Experimentally, ZrGeTe (P4/nmm) has a band gap of 0 eV (tetragonal ZrSiS-type (PbFCl-type), metallic, no gap). We ran HSEsol on ZrGeTe (P4/nmm) and found that its calculated band gap is 0.00 eV. When NbNi9Ga2 (P4/mmm) (+2% biaxial strain in the (001) plane) is calculated with LAK, the calculated band gap is 0.00 eV. When ZrSrO$_{3}$ (P4mm) is calculated with GW (G₀W₀@PBE), the calculated band gap is 5.10 eV. We ran AM05 on Cd$_{2}$SeTe (R3m) and found that its calculated band gap is 0.30 eV.